hexagonal SrNiO3 (space group P63/mmc), +2.4% biaxial strain in the (11-20) plane, other dimensions held
functional: HSE06
theoretical smallest direct gap: 3.276 eV
energy relative to the unstrained cell: 11.21 meV/atom
mean in-plane stress, positive in tension: 5.965 GPa

HfIr5Sn4 (space group P4/mmm), on the lattice of HfIr5Al4
functional: OFR2
density of states within about 0.2 eV of the Fermi level: 0.787 states/eV per atom

CsVCl$_3$ (space group P6$_3$/mmc), +0.5% equibiaxial strain in (0001)
functional: r²SCAN
remark: doubtful: the run may have ended in a false, metastable or unconverged electronic or spin state
largest spin moment on one atom: 2.003 μB
energy relative to the unstrained cell: 0.028 meV/atom
mean in-plane stress, positive in tension: 0.191 GPa
lab value: unstrained CsVCl3 (CsNiCl3 type, P63/mmc): ordered moment = 1.9 μB (single crystal, for V, extrapolated to 0 K)

Au$_2$SnSb (space group P4/mmm), -1.6% uniaxial deformation along [110]
functional: r²SCAN
volume: 23 Å³ per atom

Au$_4$MnSe$_4$ (space group I$\bar{4}$2m), using the Au$_4$MnTe$_4$ cell parameters
functional: HSE06
net moment: 0.4 μB per atom

CH$_7$N$_7$O$_4$ (space group Pc), under 1.5 GPa
functional: HSE06+D3
lattice constant a: 3.347 Å
lattice constant b: 7.180 Å
lattice constant c: 13.55 Å
density: 1.856 g/cm³
mean distance to the nearest neighbour: 1.113 Å
shortest distance from N to its first shell of neighbours: 1.007 Å
lab value: CH7N7O4 (Pc): a = 3.599 Å (single crystal, 293 K, single-crystal X-ray diffraction, on the paper's own axes)

Cu$_2$C$_3$S$_3$ (space group P$\bar{1}$), under 9 GPa
functional: SOGGA
density of states within about 0.4 eV of the Fermi level: 0.273 states/eV per atom

PbZnTe2 (space group P4/mmm)
functional: MACE-MPA-0 (machine-learned potential)
elastic constant C44: 12.91 GPa
Poisson's ratio (Hill average): 0.311
longitudinal speed of sound in a polycrystal: 2.957 km/s
transverse speed of sound in a polycrystal: 1.550 km/s
elastic Debye temperature: 165.2 K

BaRhO$_6$Br (space group P312), using the BaRhO$_6$I cell parameters
functional: AM05
theoretical smallest direct gap: 0.574 eV

AgAlHBr3 (space group P1)
functional: SCAN+rVV10
mean electron mass: 1.20 electron masses

C$_{12}$H$_{12}$O$_4$ (space group C2/m), under 1.5 GPa
functional: r2SCAN+D3(BJ)
lattice constant a: 12.10 Å
lattice constant b: 5.981 Å
lattice constant c: 6.096 Å
density: 1.658 g/cm³
mean distance to the nearest neighbour: 1.148 Å
shortest distance from H to its first shell of neighbours: 1.080 Å
lab value: C12H12O4 (C2/m): a = 13.58, b = 6.437, c = 5.895 Å (single crystal, 293 K, single-crystal X-ray diffraction, on the paper's own axes)

C10H4P2S2 (space group P21/c)
functional: r2SCAN+D4
volume: 15 Å³ per atom

Sc4N (space group Cmce)
functional: SevenNet-0 (machine-learned potential)
remark: doubtful: it relaxed to a cell whose proportions differ from the given one's by over 8%
lowest optical phonon at the zone centre (negative if imaginary): -54.53 cm⁻¹

Ge$_2$HfSiO$_8$ (space group Pmmm)
functional: DD-r2SCANH
theoretical smallest direct gap: 4.499 eV

delafossite CuGaO2 (space group R-3m), +0.75% uniaxial strain along [11-20]
functional: HSE06
volume: 11 Å³ per atom
lab value: unstrained CuGaO2 (R-3m): volume = 11.32 Å³/atom (diffraction)

Sc6TaO12 (space group R-3)
functional: SevenNet-l3i5 (machine-learned potential)
energy of formation: -3.3 eV per atom

VW$_3$NiSi$_7$ (space group Pmm2)
functional: r²SCAN
density of states within about 0.4 eV of the Fermi level: 0.482 states/eV per atom

Pd8Ge2Bi (space group C2/m)
functional: HSE06
remark: doubtful: it includes the strain energy of another functional's geometry
energy of formation: -0.6 eV per atom

Co$_5$AlCu (space group I4mm)
functional: r²SCAN
net moment: 1.2 μB per atom

delafossite CuInO2 (space group R-3m), -1.5% uniaxial strain along [1-100]
functional: GGA-PBEsol
lowest optical phonon at the zone centre (negative if imaginary): 121.6 cm⁻¹

LaNi (space group P6$_3$/mmc)
functional: GGA-PBEsol
energy of formation: -0.2 eV per atom
lab value: LaNi (CrB type, Cmcm): formation enthalpy = -49.6 kJ/mol

C7H4Cl2Se (space group P21/m)
functional: DD-RSH-CAM
theoretical smallest direct gap: 2.718 eV

ordered MgSe$_{0.5}$S$_{0.5}$ (space group P$\bar{4}$m2), -3% uniaxial deformation along [100]
functional: LDA
mean electron mass: 0.23 electron masses

RuIr$_3$Co$_4$ (space group C2/m), 120° magnetic spiral
functional: GGA-PBEsol
remark: doubtful
energy relative to the parallel start: 64.78 meV per Co atom

Au5Pt (space group P-62m)
functional: HSE12s
density of states within about 0.2 eV of the Fermi level: 0.264 states/eV per atom

ZrNbTi$_2$V$_2$Ru$_2$ (space group P$\bar{4}$m2)
functional: r²SCAN
net moment: 0.0 μB per atom

LaYO3 (space group P3m1)
functional: LDA
energy of formation: -3.8 eV per atom

GeSnSTe (space group P4/mmm), at 4 GPa
functional: r²SCAN
change in volume: -6.392 %

Mo$_6$Ni$_7$ (space group R$\bar{3}$m), +2% uniaxial deformation along [1$\bar{1}$00]
functional: EAM (force field)
energy relative to the unstrained cell: 3.830 meV/atom
uniaxial stress, positive in tension: 4.582 GPa

C12H8O2S (space group C2/c), at 1.5 GPa
functional: rVV10
mean electron mass: 3.08 electron masses

FeTi2Si2 (space group Immm), +4.5% shear strain between [001] and [010]
functional: HSE06
theoretical band gap: 0.0 eV

Ni8AuInSn2 (space group P3m1), at 4 GPa
functional: r2SCAN+SOC
theoretical band gap: 0.0 eV